Simulation summary

We ran r2SCAN meta-GGA on GeP2 (space group Pa-3) and found that its DOS near EF (about ±0.4 eV) is 0.229 states/eV per atom.

When BaTiMnAs2O (space group Pmmm) is calculated with HSE06 hybrid DFT, the DOS near EF (about ±0.4 eV) is 0.192 states/eV per atom, the degree of spin polarisation around EF is 11.28 % and the largest atomic spin magnetic moment is 4.065 μ_B.

We ran r2SCAN+D3(BJ) on Ti2Nb2SeS (space group Imma) (+3.38% [010]/[001] shear strain) and found that its DOS near EF (about ±0.4 eV) is 0.588 states/eV per atom, its E_strain is 2.297 meV/atom and its τ is 1.262 GPa.

As measured, Bi2CuO4 (P4/ncc) has an ordered moment of 0.85 μB (for Cu, by neutron diffraction). When Bi2CuO4 (space group P4/ncc) is calculated with DFT-LDA (remark: not the ground state), the DOS near EF (about ±0.4 eV) is 0.226 states/eV per atom, the degree of spin polarisation around EF is 22.48 % and the largest atomic spin magnetic moment is 0.438 μ_B.

When TiMo3S2Se6 (space group P3m1) (-1.5% isotropic strain within the (0001) plane) is calculated with vdW-DF3-opt1, the DOS near EF (about ±0.4 eV) is 0.171 states/eV per atom.

We ran r2SCAN-L on Pt3Si2 (space group Cmcm) and found that its DOS near EF (about ±0.4 eV) is 0.325 states/eV per atom.

We ran r2SCAN meta-GGA on ZrFe5 (space group F-43m) and found that its DOS near EF (about ±0.4 eV) is 0.396 states/eV per atom, its degree of spin polarisation around EF is -24.70 %, its largest normal-mode wavenumber at the simulation cell's Brillouin-zone center is 396.2 cm-1 and its largest atomic spin magnetic moment is 3.061 μ_B.

When Ca2CuO3 (space group Immm) is calculated with AM05+U, the DOS near EF (about ±0.4 eV) is 0.136 states/eV per atom.

When Ga4Al2N3As3 (space group P-4m2) is calculated with DFT-LDA, the DOS near EF (about ±0.4 eV) is 0.144 states/eV per atom.

We ran r2SCAN meta-GGA on Ca2EuLa3Zn3In3 (space group Imm2) and found that its DOS near EF (about ±0.4 eV) is 0.886 states/eV per atom, its degree of spin polarisation around EF is 41.27 %, its largest atomic spin magnetic moment is 6.971 μ_B and its excess enthalpy over a mechanical mixture of F-43m CaLaZnIn and F-43m EuLaZnIn is 1.917 meV/atom.

We ran r2SCAN meta-GGA on LaTi2Co2 (space group Fmmm) and found that its DOS near EF (about ±0.4 eV) is 0.866 states/eV per atom and its largest normal-mode wavenumber at the simulation cell's Brillouin-zone center is 296.3 cm-1.

When Ga2Al3O8 (space group C2/m) is calculated with optPBE-vdW, the DOS near EF (about ±0.4 eV) is 0.406 states/eV per atom.

When Ir10NiAg (space group I4/mmm) is calculated with rVV10, the DOS near EF (about ±0.4 eV) is 1.045 states/eV per atom.

We ran HISS on PdTaNbS4Se2 (space group Cm) and found that its DOS near EF (about ±0.4 eV) is 0.092 states/eV per atom.

When SrPdAuSiGe (space group C2) is calculated with HSE06 hybrid DFT, the DOS near EF (about ±0.4 eV) is 0.353 states/eV per atom, the largest normal-mode wavenumber at the simulation cell's Brillouin-zone center is 297.1 cm-1 and the excess enthalpy over a mechanical mixture of I-4m2 SrPdAuSi2 and I-4m2 SrPdAuGe2 is -0.478 meV/atom.

When Y4HfZrZn6 (space group C2/m) is calculated with DFT-LDA, the DOS near EF (about ±0.4 eV) is 0.931 states/eV per atom.

We ran r2SCAN meta-GGA on HfGa3 (space group Fmmm) and found that its DOS near EF (about ±0.4 eV) is 0.260 states/eV per atom.

When Ge3C4 (space group R3m) is calculated with DFT (PBEsol), the DOS near EF (about ±0.4 eV) is 0.125 states/eV per atom.

We ran HSE06 hybrid DFT on Sc4HfTiIr6 (space group C2/m) and found that its DOS near EF (about ±0.4 eV) is 0.263 states/eV per atom and its excess enthalpy over a mechanical mixture of Cmmm Sc2HfIr3 and Cmmm Sc2TiIr3 is 5.238 meV/atom.

We ran r2SCAN meta-GGA on SrRh2GeAs (space group Fmm2) and found that its DOS near EF (about ±0.4 eV) is 0.545 states/eV per atom and its largest normal-mode wavenumber at the simulation cell's Brillouin-zone center is 249.2 cm-1.

When Ni4Sn5Ge3 (space group P-43m) (+0.8% uniaxial strain along [001]) is calculated with HISS (remark: doubtful), the DOS near EF (about ±0.4 eV) is 0.243 states/eV per atom.

We ran DFT-LDA on SrPdGe3 (space group Fmm2) and found that its DOS near EF (about ±0.4 eV) is 0.325 states/eV per atom.

When RuPdNi2Si8 (space group P4/mmm) is calculated with DFT (PBEsol) (remark: doubtful), the DOS near EF (about ±0.4 eV) is 0.249 states/eV per atom.

When W2Ti2S7Se (space group P3m1) is calculated with DFT-LDA, the DOS near EF (about ±0.4 eV) is 0.294 states/eV per atom.

When ordered Co2Si0.5Ge0.5 (space group Imma) (with the lattice vectors of Pd4SiGe) is calculated with DFT (PBEsol), the DOS near EF (about ±0.4 eV) is 1.285 states/eV per atom, the degree of spin polarisation around EF is -64.64 % and the largest atomic spin magnetic moment is 1.548 μ_B.

When cubic Nb3Sn is calculated with DFT-LDA, the DOS near EF (about ±0.4 eV) is 1.189 states/eV per atom.

We ran MS2 on TiNb5Fe4Pd2 (space group I4/mmm) and found that its DOS near EF (about ±0.4 eV) is 0.663 states/eV per atom.

We ran HSE06 hybrid DFT on Ti6Mn3Al2Tl (space group Cmmm) and found that its DOS near EF (about ±0.4 eV) is 0.319 states/eV per atom.

We ran DFT (PBEsol) on Co5NiAl2 (space group I4/mmm) and found that its DOS near EF (about ±0.4 eV) is 1.336 states/eV per atom, its degree of spin polarisation around EF is -63.23 %, its GH is 60.96 GPa, its E_Hill is 166.4 GPa, its largest normal-mode wavenumber at the simulation cell's Brillouin-zone center is 376.4 cm-1 and its largest atomic spin magnetic moment is 1.327 μ_B.

When La4HfZr3Ge4 (space group C2/m) is calculated with r2SCAN meta-GGA, the DOS near EF (about ±0.4 eV) is 1.186 states/eV per atom, the largest normal-mode wavenumber at the simulation cell's Brillouin-zone center is 202.7 cm-1 and the excess enthalpy over a mechanical mixture of I4/mmm LaZrGe and I4/mmm LaHfGe is 0.437 meV/atom.

When Mg2HfTiAg8 (space group Immm) is calculated with HSE06 hybrid DFT, the DOS near EF (about ±0.4 eV) is 0.340 states/eV per atom and the excess enthalpy over a mechanical mixture of Cmmm MgTiAg4 and Cmmm MgHfAg4 is 0.725 meV/atom.

We ran WC on ordered Zr0.5Ti0.5 (space group P-6m2) (1/1 superlattice) and found that its DOS near EF (about ±0.4 eV) is 1.298 states/eV per atom.